First-principles data

Compound & Space group & Case & Functional & Remark & Volume [Å³ per atom] & experiment \\
\hline
AgFr₄Br₃ & Cmmm & - & DFT (PBEsol) & - & 50.1 & - \\
Li₂Au₂La & I4/mmm & - & PBEsol+D3(BJ) & - & 19.4 & - \\
WZr₆ & R3̄ & - & r2SCAN meta-GGA & - & 22.0 & - \\
carbon bisulfide & P4₂/mnm & +2.25% equibiaxial strain in (001) & DFT-LDA & - & 23.1 & - \\
carbonyl sulphide & R3m & - & HSE06+D3 & - & 22.9 & - \\
In₃Pt₄Ge & I4/mmm & - & HSE06 hybrid DFT & - & 17.2 & - \\
PbW₃Ta₂ & Cmmm & - & PET-OMAD-S (machine-learned potential) & - & 17.3 & - \\
Si2GeC3 & Cm & Cm order with 33% unlike pairs & PET-OMat-S (machine-learned potential) & - & 11.0 & - \\
C₃H₁₂AlN & R3m & - & PET-OMat-S+D3(BJ) (machine-learned potential) & doubtful: it relaxed to a cell whose proportions differ from the given one's by over 8% & 9.4 & - \\
Ti2Rh4Ni2B & I4/mmm & - & r2SCAN meta-GGA & - & 12.6 & - \\
CH₃Cl & Cmc2₁ & - & r2SCAN+rVV10 & - & 11.1 & - \\
Cd6Zn & R-3 & - & HSE06 hybrid DFT & - & 22.0 & - \\
YLuAg4O8 & I-4 & - & r2SCAN meta-GGA & - & 12.4 & - \\
Ag₄SiCS₆ & Pm & - & r2SCAN meta-GGA & - & 20.4 & - \\
W₄VSi₃ & I4/mcm & - & PET-OMAD-S (machine-learned potential) & - & 13.8 & - \\
Hf3Sn2 & P4/mbm & - & DFT (PBEsol) & - & 21.5 & - \\
neptunium(III) bromide & P6₃/m & +0.8% equibiaxial strain in (0001) & HSE03 & - & 30.6 & unstrained NpBr3 (P63/m): volume = 29.73 Å³/atom (diffraction) \\
In₃S₄ & Cmmm & - & BEEF-vdW & - & 23.8 & In3S4 (Fd-3m): volume = 22.02 Å³/atom (diffraction) \\
barium bismuth oxide & Pm3̄m & - & TM & - & 16.8 & BaBiO3 (C2/m): volume = 16.42 Å³/atom (diffraction) \\
α-caesium lead bromide & - & - & r2SCAN meta-GGA & - & 41.8 & volume = 40.45 Å³/atom (diffraction) \\
SnBa₄Cl₁₀ & I4/m & - & DFT (PBEsol) & - & 30.4 & - \\
IrGe₄ & P3₁21 & -4.5% equibiaxial strain in (0001) & r2SCAN meta-GGA & - & 16.4 & - \\
SnCdNaKS₄ & I4̄ & - & HSE06 hybrid DFT & - & 27.4 & - \\
ordered In₀.₆₂₅Al₀.₃₇₅P₀.₅Sb₀.₅ & R3m & +0.8% equibiaxial strain in (0001) & HSEsol & - & 27.6 & - \\
Pt3Ni4Ge4 & P3m1 & +0.8% uniaxial strain along [0001] & DFT (PBEsol) & - & 13.9 & - \\
MnFe5CoGe & Cm & - & DFT (PBEsol) & - & 11.1 & - \\
ordered Ag₅Te₂Se₀.₅S₀.₅ & C2 & - & PET-OMAD-S (machine-learned potential) & - & 24.5 & - \\
dimanganese nitride & Pnnm & -1% equibiaxial strain in (001) & r2SCAN meta-GGA & - & 9.9 & - \\
MnGeSe₄ & P2/m & spins antiparallel between neighbouring (001) planes & rev-vdW-DF2 & - & 21.6 & - \\
WNb₂SiGe₅ & C2 & - & HSE06 hybrid DFT & - & 15.3 & - \\
TiCaCl₆ & R3̄m & - & r2SCAN+D3(BJ) & doubtful: it relaxed to a cell whose proportions differ from the given one's by over 8% & 31.9 & - \\
CuK₂ & P6/mmm & - & DFT-LDA & - & 31.5 & - \\